With PBE+D3, we obtain for Ca1 F4 Mg1 in Cmc2<sub>1</sub> a mean atomic volume of 12.8 A^3/atom.
Calculations on Ba2 O6 Ti1 Zr1 in P4/mmm (+0.5% uniaxial strain parallel to [001]) with MACE-MPA-0 (machine-learned potential) yield a mean atomic volume of 14.3 A^3/atom.
With MACE-MPA-0 (machine-learned potential), we obtain for Ru2PtNiSi4 in Pm a mean atomic volume of 13.8 A^3/atom.
Calculations on Ba2 Hf1 O6 Zr1 in Fm-3m (P = 3 GPa) with DFT (LDA) yield a mean atomic volume of 13.9 A^3/atom.
With rVV10, we obtain for GST124 in R3m a mean atomic volume of 32.8 A^3/atom.
Calculations on Mg3 Mn1 O4 in C2/m (-0.75% uniaxial strain parallel to [001]) with PET-OMat-S (machine-learned potential) yield a mean atomic volume of 10.1 A^3/atom.
Calculations on Ca1 Cl1 F1 in F-43m with DFT (LDA) yield a mean atomic volume of 18.3 A^3/atom. Experimentally, Ca1 Cl1 F1 (P4/nmm) has a volume of 17.23 Å³/atom (diffraction).
Calculations on Ag5 Hf1 Sn2 in Pmm2 (-1% equibiaxial strain in (100)) with PET-OMat-S (machine-learned potential) yield a mean atomic volume of 19.6 A^3/atom.
With DFT (PBE), we obtain for PZO in I4/m a mean atomic volume of 18.0 A^3/atom. Experimentally, PbZrO3 (Pbam) has a volume of 14.27 Å³/atom (100 K, diffraction).
With RPBE, we obtain for As2 Ni2 Sr1 in I4/mmm (+2% equibiaxial strain in (001)) a mean atomic volume of 19.5 A^3/atom.
With DFT (PBE), we obtain for As2 Ga1 In3 P2 in R3m a mean atomic volume of 26.6 A^3/atom.
With DFT (PBEsol), we obtain for Mn5 Pd1 in P-3m1 a mean atomic volume of 11.1 A^3/atom.
Calculations on As1 Cd2 Cl1 in R-3m (P = 6 GPa) with DFT (PBE) yield a mean atomic volume of 22.1 A^3/atom.
With DFT (PBEsol), we obtain for Li2 Nb1 O6 Ta1 in Pmm2 a mean atomic volume of 12.3 A^3/atom.
Calculations on SnGe5Si2 in P3m1 (P3m1 order with 10% unlike pairs) with DFT (r2SCAN) yield a mean atomic volume of 23.4 A^3/atom.
Calculations on C6 Li1 in P6/mmm (+3% equibiaxial strain in (0001)) with DFT (PBEsol) yield a mean atomic volume of 8.9 A^3/atom.